crystal	space group	system	functional	remark	highest-frequency Γ mode without LO–TO splitting [1/cm]	experimental value
MoSi2-type CuHf2	I4/mmm	+1.6% biaxial strain parallel to (001)	r²SCAN	without LO-TO splitting	162	-
Ga2AlAs2P	I-4m2	-	PET-MAD-S 1.6 (machine-learned potential)	without LO-TO splitting	386	-
VHfO4	I-4m2	-	SevenNet-l3i5 (machine-learned potential)	without LO-TO splitting	610	-
GaIn2SbAs2	Imm2	-	PBEsol	without LO-TO splitting	245	-
BaInF3	Pm-3m	-	SevenNet-0 (machine-learned potential)	without LO-TO splitting	111	-
NbTiCN	P4/mmm	-	r²SCAN	without LO-TO splitting	584	-
PbCo2V	Fm-3m	-	PET-OMat-S (machine-learned potential)	without LO-TO splitting	184	-
NiAs-type CuSn	P63/mmc	-3% axial strain in the [0001] direction	PBEsol	without LO-TO splitting	274	-
TiSiC2	Cm	-	SevenNet-0 (machine-learned potential)	without LO-TO splitting	769	-
Sn2GePb	P-4m2	-	PBEsol	without LO-TO splitting	200	-
Si5CGe4	Imm2	-	GFN1-xTB (tight binding)	without LO-TO splitting	600	-
MgGeN2	R3m	-	PET-OMat-S (machine-learned potential)	without LO-TO splitting	784	-
Pb5AgLa	P4/mmm	-	PET-OMAD-S (machine-learned potential)	without LO-TO splitting	108	-
NaAlSi	P4/nmm	-	r²SCAN	without LO-TO splitting	414	-
MgZnO2	P3m1	+0.5% biaxial strain in the (0001) plane	rigid-ion Morse (force field)	without LO-TO splitting	633	-
VLaPb2O6	Pmm2	-	MACE-MPA-0 (machine-learned potential)	without LO-TO splitting	901	-
PbMg	P4/mmm	+1.2% biaxial strain parallel to (001)	SevenNet-0 (machine-learned potential)	doubtful: it relaxed to a cell whose proportions differ from the given one's by over 8%; without LO-TO splitting	133	-
HfAlLuO5	Amm2	-	MACE-MPA-0 (machine-learned potential)	without LO-TO splitting	774	-
WS2	-	sheet, +4.5% uniaxial strain along a shortest lattice vector, other dimensions held	PBE	without LO-TO splitting	415	-
hexagonal diamond Si	P63/mmc	-0.5% axial strain in the [1-100] direction	modified Tersoff (force field)	without LO-TO splitting	625	unstrained Si (4-layer polytype, P63/mmc): highest zone-centre phonon = 516 cm⁻¹ (powder, Raman at room temperature)
V2CN	P4/mmm	-0.8% biaxial strain parallel to (110)	PBE	without LO-TO splitting	616	-
Sn2CdCa	P4/mmm	-	PET-OMat-S (machine-learned potential)	without LO-TO splitting	186	-
MoRu	P-6m2	-	PET-OMat-S (machine-learned potential)	without LO-TO splitting	171	-
SnGeO4	P21/c	-1.6% biaxial strain in the (001) plane	PET-MAD-S 1.6 (machine-learned potential)	without LO-TO splitting	774	-
Bi2Zn4S	P4/mmm	-	PBE+D3	without LO-TO splitting	169	-
InSc2YN4	Pmm2	-	PET-OMAD-S (machine-learned potential)	without LO-TO splitting	598	-
Zn2AsBr	R-3m	-	PBE	without LO-TO splitting	179	-
AlGaSb2	P3m1	+0.5% axial strain in the [1-100] direction	PET-OMat-S+D3(BJ) (machine-learned potential)	without LO-TO splitting	318	-
AlCu	Pm-3m	in the unit cell of NiAl	PBE	without LO-TO splitting	295	-
Ti2SrBaO6	P4/mmm	-	PET-OMAD-S (machine-learned potential)	without LO-TO splitting	740	-
Ga2AlSb3	P3m1	-1% biaxial strain in the (10-10) plane	PET-MAD-S 1.6 (machine-learned potential)	without LO-TO splitting	334	-
PtS2	P-3m1	+0.8% biaxial strain parallel to (0001)	LDA	without LO-TO splitting	337	PtS2 (P-3m1): highest zone-centre phonon = 343 cm⁻¹ (film, Raman)